Relaxed structures from a DFT study of interstitial Mo in AlF3 (R-3c)

They can include metastable forms and reference structures, such as a clean host or a free molecule. Learned potentials proposed many of the starting structures, and made any amorphous part.

A periodic cell (Al16F48Mo, charge -4), relaxed in HSE06:
65
Lattice="-4.884 -8.4593 0 -9.768 0 0 -4.884 -2.8198 -8.323" pbc="T T T"
Al -12.254 -7.023 -8.275
F -14.372 -9.66 -7.352
F -6.97 -5.55 -7.433
F -11.037 -3.183 -7.261
F -11.224 -8.063 -7.199
F -16.085 -7.912 -7.236
F -8.714 -7.482 -7.206
F -13.647 -7.321 -7.18
F -11.788 -5.687 -7.2
F -13.515 -3.915 -7.244
F -9.374 -9.897 -7.116
F -9.325 -4.965 -7.012
F -6.383 -3.235 -6.7
Al -7.905 -4.11 -6.47
Al -12.178 -4.19 -6.259
Al -9.795 -8.472 -6.177
Al -14.716 -8.412 -6.206
F -15.757 -9.499 -5.306
F -10.93 -9.512 -5.217
F -13.297 -8.799 -5.158
F -8.427 -8.85 -5.153
F -10.174 -7.058 -5.156
F -12.555 -2.811 -5.163
F -8.18 -2.807 -5.156
F -15.04 -7.051 -5.132
F -13.182 -5.278 -5.104
F -10.796 -4.604 -5.084
F -8.233 -5.29 -5.013
F -5.894 -4.639 -4.988
Al -7.422 -1.481 -4.193
Al -9.716 -5.65 -4.129
Al -4.906 -5.64 -4.086
Al -2.476 -1.441 -4.004
F -6.888 -8.278 -3.49
F -10.849 -2.614 -3.494
F -4.284 -1.916 -3.508
F -6.501 -2.636 -3.206
F -11.795 -8.51 -3.143
F -8.82 -6.751 -3.054
F -13.562 -6.727 -3.138
F -11.172 -6.018 -3.117
F -6.311 -6.046 -2.991
F -9.254 -4.317 -3.009
F -4.449 -4.297 -3
F -8.71 -1.695 -3.013
Al -4.997 -2.826 -2.154
F -2.576 -1.636 -2.187
Al -12.154 -7.099 -2.075
Al -9.761 -2.857 -2.114
Al -7.398 -7.152 -1.94
F -10.901 -3.871 -1.156
F -5.358 -1.4 -1.223
F -13.284 -8.018 -1.067
F -10.726 -7.471 -1.103
F -6.07 -3.748 -1.059
F -10.14 -1.554 -1.089
F -12.388 -5.693 -0.989
F -7.833 -5.54 -1.005
F -3.672 -3.34 -0.992
F -8.421 -3.175 -0.964
F -4.976 -5.925 -0.916
Al -5.167 -7.513 -0.387
Mo -2.174 -0.563 -0.44
Al -9.465 -8.417 -0.081
Al -2.508 -4.207 -0.008
